DFT results

Calculations on Y2NiZnSi2 (space group Pmm2) with r²SCAN yield an enthalpy of formation of -0.78 eV/atom.

Measurements on NbC (Fm-3m) find a formation enthalpy of -33.4 kcal/mol (298 K). With r²SCAN, we obtain for NbC (space group #194) an enthalpy of formation of -0.26 eV/atom.

Calculations on MgGa4 (space group Cmmm) with GGA-PBE yield a shear modulus μ of 9 GPa and a Young's modulus (Y) of 25 GPa.

Calculations on NaLa2Cu3P3 (space group #193) with r²SCAN yield a net spin moment of 0.00 μB per atom.

With r²SCAN, we obtain for MgTi2NbN5 (space group #8) a V/N of 11.4 A^3/atom.

With r²SCAN, we obtain for Mn6FeOsGe (space group #31) an enthalpy of formation of -0.06 eV/atom.

Measurements on GdRh (Pm-3m) find a volume of 20.27 Å³/atom (diffraction). Calculations on GdRh (space group Pm-3m) with r²SCAN yield a V/N of 20.5 A^3/atom.

Calculations on Ta2NbO6 (space group #71) with r2SCAN+D4 yield a V/N of 13.2 A^3/atom.